U2Pt2Sn [P42/mnm, no. 136]
functional: DFT (r2SCAN)
remark: the magnetic order is undecided
net magnetic moment: 0.02 μB per atom

RhCu2Be3 [P4/mmm, no. 123], (110) surface plane
functional: DFT (r2SCAN)
surface energy: 2.03 J/m²

TmNiC2 [Amm2, no. 38]
functional: DFT (r2SCAN)
remark: 4f moments left out
net magnetic moment: 0.00 μB per atom

CoVO4 [Cc, no. 9]
functional: r2SCAN+U
net magnetic moment: 0.00 μB per atom

Lu2GeO5 [Pnnm, no. 58], (101) surface plane
functional: DFT (r2SCAN)
surface energy: 0.95 J/m²

VNiSb [F-43m, no. 216]
functional: DFT (r2SCAN)
density: 7.61 g/cm³
energy above competing phases: 36 meV/atom
cohesive energy: 4.18 eV/atom
states at Fermi level: 0.59 per eV per atom

SrO2 [I4/mmm, no. 139]
functional: r2SCAN+rVV10
density: 4.83 g/cm³
energy above competing phases: -113 meV/atom
cohesive energy: 4.71 eV/atom
lab value: density 4.78 g/cm³

Hf3Pt4 [R-3], neutral Hf vacancy
functional: DFT (r2SCAN)
change of the net moment by a vacancy: 0.00 μB

RhAuZn2 [Fm-3m, no. 225]
functional: DFT (r2SCAN)
formation energy: -0.34 eV per atom

Ba23Sr6ZnO30 [P1, no. 1]
functional: PBE0
net magnetic moment: 0.00 μB per atom

Cd2Sn7Te10 [R3m], (0001) surface
functional: DFT (r2SCAN)
surface energy: 0.06 J/m²

Cs3Ti2ON3 [Pnma, no. 62]
functional: DFT (r2SCAN)
net magnetic moment: 0.00 μB per atom

Y3Ta7O22 [P312, no. 149]
functional: hybrid DFT (HSE06)
net magnetic moment: 0.00 μB per atom

LiBi4S7 [P-3m1]
functional: r2SCAN+rVV10
energy above competing phases: 90 meV/atom
states at Fermi level: 0.50 per eV per atom

GdFeIn12Se21 [P1, no. 1]
functional: r2SCAN+rVV10
volume: 26.3 Å³ per atom

(As4SeS2)(As4S3)2 [Cm, no. 8]
functional: r2SCAN+rVV10
formation energy: -0.12 eV per atom

K2ZnSb(SH)S3 [P-1, no. 2], neutral Zn vacancy (V(Zn))
functional: DFT (r2SCAN)
change of the net moment by a vacancy: 0.00 μB

Er4Ir7Ge6 [Im-3m, no. 229]
functional: DFT (r2SCAN)
remark: 4f moments left out
net magnetic moment: 0.00 μB per atom

Mg3TeO6 [C2/c, no. 15]
functional: a hybrid's calculation of manganese's light (HSE06 ΔSCF on r2SCAN+U's structure, scaled to measurement)
energy of Mn²⁺'s emission: 2.28 eV

AgCuReCl6 [R3]
functional: r2SCAN+rVV10
formation energy: -0.79 eV per atom

Ba2CoRuO6 [P63/mmc]
functional: DFT (r2SCAN)
density: 6.62 g/cm³
energy above competing phases: 51 meV/atom
cohesive energy: 5.26 eV/atom

HfIr3 [P63/mmc]
functional: DFT (r2SCAN)
density: 20.47 g/cm³
energy above competing phases: 41 meV/atom
cohesive energy: 7.75 eV/atom
states at Fermi level: 0.67 per eV per atom

LaIr2Al9 [P6/mmm, no. 191]
functional: DFT (r2SCAN)
shear modulus: 50 GPa
Young's modulus: 129 GPa

LaB6 [Pm-3m], pH: 7
functional: a Pourbaix diagram (r2SCAN, with tabulated energies of ions and oxides)
driving force to decompose in water at pH 7 and 0 V: 2.85 eV per atom
share of its atoms other than O and H that dissolve or leave as gas at pH 7 and 0 V: 100 %
volume of the solids with oxygen that it turns into at pH 7 and 0 V, over its own: 0.0

KAcO [P4/nmm, no. 129]
functional: DFT (r2SCAN)
volume: 44.0 Å³ per atom

InTe [R-3m, no. 166]
functional: hybrid DFT (HSE06)
theoretical least direct gap: 0.96 eV
theoretical band gap with spin-orbit coupling: 0.84 eV
lab value: InTe (I4/mcm): band gap 0.22 eV (polycrystal, optical absorption); InTe (tetragonal TlSe-type, I4/mcm): band gap 0.4 eV (77 K, scanning tunnelling spectroscopy)

BaPaHfSiN3 [Cmcm, no. 63]
functional: r2SCAN+rVV10
density: 8.48 g/cm³
energy above competing phases: 107 meV/atom
cohesive energy: 6.49 eV/atom
states at Fermi level: 0.07 per eV per atom

YPd4AgHg [I-4m2, no. 119]
functional: DFT (r2SCAN)
density: 10.82 g/cm³
energy above competing phases: 117 meV/atom
cohesive energy: 3.86 eV/atom
states at Fermi level: 0.39 per eV per atom

chalcopyrite CuAlS2, (211) surface plane
functional: DFT (r2SCAN)
surface energy: 0.81 J/m²

PbSnP4N8 [R3m, no. 160], (11-20) surface plane
functional: r2SCAN+rVV10
surface energy: 1.56 J/m²

Al4Sb3As [Pmn21]
functional: r2SCAN+rVV10
volume: 27.4 Å³ per atom

ScNbSi2O8 [I-4m2, no. 119], H at an interstitial site (H(i))
functional: the study of a defect (r2SCAN, against HSE06's band edges, with one trapped carrier's self-interaction removed)
defect's formation energy in mid-gap, under the growth that favours it: 0.33 eV